Simulation summary

Mn2P2S3Se3 [No. 146], (0001) plane strained biaxially by -0.5% by HSE06 hybrid DFT -> calculated Eg (direct) 2.579 eV, maximum atom-resolved spin moment 4.457 μB; vs experimental value: unstrained MnPS1.5Se1.5 (alloy, layered rhombohedral, MnPSe3 type, R-3): ordered moment 4.37 μB (for Mn, 15 K, neutron magnetic PDF)
AlGa [No. 123], 6 GPa by MACE-MPA-0 (machine-learned potential) -> lowest q = 0 optical phonon frequency ν_opt (minus sign if imaginary) 161.2 cm-1
beta-NaFeO2-type MgSiN2, uniaxial strain ∥ [100]: +2% by DFT (PBEsol) -> unit-cell edge length a 5.382 angstrom, lattice parameter b 6.414 angstrom, c lattice constant 4.985 angstrom, volumetric mass density 3.103 g/cm^3, mean NN distance 1.829 angstrom, minimum distance from N to its nearest neighbors 1.738 angstrom; vs experimental value: MgSiN2 (Pna21): a = 5.272, b = 6.473, c = 4.986 Å (300 K, time-of-flight neutron powder diffraction, on the paper's own axes); unstrained MgSiN2 (Pna21): density 3140 kg/m³ (ceramic, 300 K)
C54-TiSi2, uniaxial strain ∥ [010]: +2.25% by TPSS -> calculated band gap 0.0 eV; vs experimental value: unstrained TiSi2 (face-centred orthorhombic, Fddd): band gap 0 eV (a metal, no gap)